Calculated properties

We ran r2SCAN on HFeO2 (C2/c) and found that its largest spin moment on one atom is 3.992 μB. Measurements on HFeO2 (Pnma) find an ordered moment of 3.8 μB (powder, for Fe, quoted from Bocquet and Kennedy).

We ran PBE+U on RbPdCoF5 (Imma, no. 74) and found that its largest spin moment on one atom is 2.770 μB.